PBEsol+DMFT gives Mn1 S2 in R3̄m a largest lasting moment of a d shell in the paramagnet of 2.913 μB and a largest instantaneous moment of a d shell of 3.185 μB. r2SCAN predicts that Ba2 Ga1 O4 in I4/mmm (remark: doubtful) has a resistivity from phonons at 300 K (in the basal plane) of 89.26 μΩ cm, a resistivity from phonons at 300 K (along c) of 94.63 μΩ cm, an electron-phonon coupling constant λ of 0.343 and an electrons' mean free path at 300 K of 2.148 nm. PBEsol predicts that Sc2Zr2CoNiZn2 in I4mm (at 8 GPa) (remark: doubtful: the average over energy may be far from the value at the Fermi level itself, and can even change the other way) has a density of states within about 0.2 eV of the Fermi level of 0.810 states/eV per atom. HSE06 predicts that L12 MnNi3 in Pm-3m (-0.8% biaxial strain in the (001) plane) has a volume of 11.5 Å³ per atom. When unstrained MnNi3 (Pm-3m) is measured, the volume is 11.60 Å³/atom (diffraction). PBEsol gives ordered Ba₀.₅Sr₀.₅Cl₂ in R3̄m an elastic constant C33 of 50.26 GPa, an elastic constant C44 of 17.65 GPa, a Poisson's ratio (Hill average) of 0.331, a longitudinal speed of sound in a polycrystal of 3.947 km/s, a transverse speed of sound in a polycrystal of 1.982 km/s and an elastic Debye temperature of 214.3 K. PET-OMAD-S (machine-learned potential) gives Ca1 Cd2 Cs2 Se4 in C2/m a volume of 30.9 Å³ per atom. r2SCAN+D3(BJ) gives O6 Se1 Te1 in Pnn2 (remark: doubtful: it includes the strain energy of another functional's geometry) a formation energy of -0.62 eV per atom. r2SCAN gives ordered Sn₀.₆Si₀.₄ in Imm2 a volume of 28.6 Å³ per atom. MACE-MPA-0+D3(BJ) (machine-learned potential) predicts that C4 La4 O1 S3 in Cm has a bulk modulus of 74 GPa. r2SCAN gives Hf1 Mg1 O3 in R32 a lattice constant a of 5.238 Å, a lattice constant c of 15.20 Å, a density of 6.919 g/cm³ and a mean distance to the nearest neighbour of 2.051 Å. OFR2 gives Ir3 Mo1 in P6₃/mmc (remark: doubtful) a density of states within about 0.2 eV of the Fermi level of 0.686 states/eV per atom. LDA gives Cu2 Li1 S3 Se1 V1 in Cm (remark: doubtful) a mean electron effective mass of 2.45 electron masses. PBEsol+D3(BJ) predicts that Hg2 Sn2 Sr1 in I4/mmm has a density of states within about 0.2 eV of the Fermi level of 0.298 states/eV per atom. PBEsol gives Sc2Al in I4/mmm a formation energy of -0.32 eV per atom. MACE-MPA-0+D3(BJ) (machine-learned potential) predicts that Ge1 Mg1 O8 Sb2 in C2/m has a formation energy of -1.71 eV per atom. PET-OMat-S+D3(BJ) (machine-learned potential) predicts that Ag4Au4SeS3 in Cm (remark: doubtful: the cell and its end members may not have kept one structure) has an energy of mixing from AgAuS and AgAuSe in the P21/m structure of 4.122 meV/atom.